First-principles data

YRh₃B₂ in P6/mmm was studied in r2SCAN+rVV10, where its volume equals 13.0 Å³/atom.
Within DFT-HSE06, Ag2CdSnSeS3 in Cm is found to have a volume of 25.6 Å³/atom.
IrCu₂ in C2/m was studied in DFT-r2SCAN, where its volume equals 12.6 Å³/atom.
Sn₃As₄ in P4̄3m was studied in r2SCAN+rVV10, where its volume equals 27.5 Å³/atom.
Within DFT-r2SCAN, Sr₅Si₂N₆ in C2/c is found to have a volume of 16.6 Å³/atom.
Within DFT-r2SCAN, Ca₄RhZn₃ in Pmm2 is found to have a volume of 25.1 Å³/atom.
Fe₄Al₃Si in I4/mmm was studied in DFT-r2SCAN, where its volume equals 11.7 Å³/atom.
Within DFT-HSE06, monoclinic samarium orthoniobate is found to have a volume of 12.9 Å³/atom.
Sr₆Pb₂O in P2₁/c was studied in r2SCAN+rVV10, where its volume equals 32.7 Å³/atom.
Within r2SCAN+rVV10, Bi2Ge3Se6 in R3m is found to have a volume of 25.7 Å³/atom.
LiAg₃Ir₄(SO₄)₈ in C2/m was studied in DFT-HSE06, where its volume equals 13.0 Å³/atom.
Experimentally, Y (P63/mmc) has a volume of 33.01 Å³/atom (diffraction). face-centered cubic yttrium (spin polarization neglected) was studied in r2SCAN+rVV10, where its volume equals 32.7 Å³/atom.
LaPdZn in Pnma was studied in DFT-r2SCAN, where its volume equals 21.5 Å³/atom.
Within DFT-r2SCAN, TiTa₃N₆ in P2₁/m is found to have a volume of 10.6 Å³/atom.
MgCr₂F₁₂ in R3̄ was studied in r2SCAN+rVV10, where its volume equals 11.8 Å³/atom.
Within r2SCAN+rVV10, Ge₂As₂Se₅ in P3̄m1 is found to have a volume of 22.6 Å³/atom.
La₅PTe₄ in I4/mmm was studied in r2SCAN+rVV10, where its volume equals 32.5 Å³/atom.
In31AsSe32S16 in Cm was studied in HSEsol, where its volume equals 32.8 Å³/atom.
Within DFT-r2SCAN, BiInO₄ in Cmmm is found to have a volume of 13.4 Å³/atom.
Within DFT-r2SCAN, Zr₃PbC₂ MAX phase is found to have a volume of 16.8 Å³/atom.
LaRhPdGe₂ in P4/nmm was studied in DFT-r2SCAN, where its volume equals 19.0 Å³/atom.
Fe₄Ti₂O₉ in P3̄ was studied in DFT-r2SCAN, where its volume equals 10.2 Å³/atom.
Ag₂HgSiSe₃S in Cm was studied in DFT-r2SCAN, where its volume equals 24.8 Å³/atom.
Measurements on MgTe2O5 (Pbcn) find a volume of 14.44 Å³/atom (295 K, diffraction). MgTe₂O₅ in Pbcn was studied in r2SCAN+rVV10, where its volume equals 14.3 Å³/atom.